Simulation summary

- Ta4CN (P31m), -1% biaxial strain in the (0001) plane: PBEsol perpendicular strain ε_⊥ along the (0001) normal 0.784 %
- MnRhPdSn (F-43m), at 15 GPa: PBE net spin moment 1.0 μB per atom
- cubic AlMg (Fd-3m, cubic): PBEsol (remark: doubtful) energy difference ΔE with respect to the R-3m ordered configuration 11.82 meV per atom
- monoclinic GeIrPt5Si5 (Pm, monoclinic): PET-OMat-S (machine-learned potential) cell volume per atom 15 Å³/atom
- rhombohedral FeMn3Si4 (R3, rhombohedral), +2% uniaxial deformation along [0001]: PBE DOS near E_F (about ±0.2 eV) 0.731 states/eV per atom, spin polarization ratio near the Fermi energy -52.63 %, largest on-site spin moment 0.895 μ_B, strain-induced change in total energy 4.646 meV per atom, axial stress under uniaxial loading (tensile positive) 6.517 GPa
- FeS (P4/nmm): PBE+D3(BJ) unit-cell edge length a 3.578 Å, c 4.866 Å, theoretical density 4.686 g/cm³, mean nearest-neighbor separation 2.168 Å, shortest S–X distance (X in the first shell) 2.168 Å, distance from S to its farthest first-shell neighbor 2.168 Å; vs measured: a = 3.683, c = 5.034 Å (tetragonal anti-PbO type, single crystal, 298 K, powder XRD), density 4.3 g/cm³ (mackinawite, natural mineral, minor Ni, calculated from X-ray cell)
- TiO2 (P3121): r2SCAN cell volume per atom 20 Å³/atom; vs measured: TiO2 (P42/mnm): volume 10.40 Å³/atom (diffraction)
- LaCo2B2 (I4/mmm), -0.8% biaxial strain in the (001) plane: SevenNet-0 (machine-learned potential) cell volume per atom 13 Å³/atom
- PdCo2Si6 (P-3m1): PBEsol DOS near E_F (about ±0.2 eV) 0.261 states/eV per atom
- trigonal C2SiZr (P3m1, trigonal): PBEsol (remark: doubtful) reciprocal of the direction-averaged inverse hole effective mass 0.347 m_e
- orthorhombic Co2Mn3NiSi6 (Cmmm, orthorhombic), same cell size and shape as Mn3Co2NiGe6: r2SCAN net spin moment 0.5 μB per atom
- trigonal AuGaS2 (P3m1, trigonal): r2SCAN (remark: doubtful) DOS near E_F (about ±0.2 eV) 0.066 states/eV per atom